When 2H-CuAlO2 in P6_3/mmc is calculated with r2SCAN, the electronic permittivity by r2SCAN is 5.25. As measured, CuAlO2 (R-3m) has an electronic permittivity of 3.6 (single crystal, along c, refractive index from interference fringes).

When Ti3CoN in Cmcm is calculated with r2SCAN (remark: the magnetic order is undecided), the largest atomic moment is 0.83 μB, the magnetisation is 0.00 T, the size of the spin polarisation at Fermi level is 0.00 % and the lead of parallel spins over the best other order is -2 meV per magnetic atom.

When TiNbB2 in Amm2 is calculated with r2SCAN, the magnetic moment is 0.00 μB/atom.

We ran HSE06 on Ca2Ta2O7 in P2_1 and found that its calculated band gap is 4.87 eV.

We ran HSE06 on Sr8Al12PoO24Se in P-43m and found that its volume is 17.9 Å³/atom.

When a CsCl-type LiPd(210) slab in Pm-3m is calculated with r2SCAN, the work function is 3.69 eV.

We ran r2SCAN on TaNb4B6 in Cmmm and found that its magnetic moment is 0.00 μB/atom.

We ran r2SCAN on β-HgS in F-43m and found that its density is 7.42 g/cm³, its energy above competing phases is 31 meV/atom, its cohesive energy is 1.92 eV/atom and its states at Fermi level is 0.00 per eV per atom. Experimentally, it has a density of 7.7 g/cm³ (black, cubic, 298 K) and a cohesive energy of 95 kcal/mol (four-coordinate structure).

We ran r2SCAN+D4 on IrPt in R-3m and found that its shear modulus is 126 GPa and its Young's modulus is 336 GPa.

We ran r2SCAN+U ΔSCF, scaled to measurement on Sr3Ga3SbSi2O14 in P321 and found that its energy of Ce³⁺'s lowest 4f-5d absorption is 3.74 eV and its energy of Ce³⁺'s 5d-4f emission is 3.43 eV.

When the (112) surface of Ag6ZnGa in P4/mmm is calculated with r2SCAN, the work function is 4.51 eV.

We ran r2SCANh on RbPrTe4 in P4/nbm (remark: 4f levels left out) and found that its calculated least direct gap is 1.74 eV and its calculated band gap with spin-orbit coupling is 0.92 eV.

When the (001) surface of Ag2SiS3 in P21/c is calculated with r2SCAN+rVV10, the ionization potential is 5.73 eV.

When a HfZrO(0001) slab in P3m1 is calculated with r2SCAN, the surface energy is 1.26 J/m2.

We ran RPBE on a FePd5(010) slab in Cmmm and found that its adsorption energy of H by RPBE is -0.30 eV, its adsorption energy of S by RPBE is -1.543 eV and its adsorption energy of H less that of S by RPBE is 1.25 eV.

We ran r2SCAN on Sr2ZnO3 in C2/c and found that its magnetic moment is 0.00 μB/atom.

When cubic Ag3PO4 is calculated with r2SCAN+rVV10, the density is 6.49 g/cm³, the energy above competing phases is 10 meV/atom and the cohesive energy is 4.30 eV/atom. Measurements on it find a density of 6.37 g/cm³.

When Sr8Pd23TaO32 in Imm2 is calculated with r2SCAN, the density is 7.90 g/cm³, the energy above competing phases is 76 meV/atom, the cohesive energy is 4.61 eV/atom and the states at Fermi level is 0.18 per eV per atom.

When Rb2Ca(CO3)2 in R-3m is calculated with HSE06, the calculated least direct gap is 6.55 eV and the calculated band gap with spin-orbit coupling is 6.55 eV.

When NbPt6Cd in P4/mmm is calculated with r2SCAN, the bulk modulus is 235 GPa.

We ran the study of doping limits (r2SCAN+rVV10, against HSE06's band edges) on Rb4ZrTe4 in P4_2/nmc and found that its n-type doping limit below the conduction-band bottom is 0.051 eV.

We ran r2SCAN+rVV10 on the (110) surface of In5Bi2Te in I4/mcm and found that its surface energy is 0.43 J/m2.

We ran r2SCAN+rVV10 on Zr3NbC4 in R-3m and found that its density is 6.88 g/cm³, its energy above competing phases is 7 meV/atom, its cohesive energy is 7.90 eV/atom and its states at Fermi level is 0.25 per eV per atom.

We ran r2SCAN on CaMn4Si2 in P4_2/mnm and found that its volume is 16.7 Å³/atom.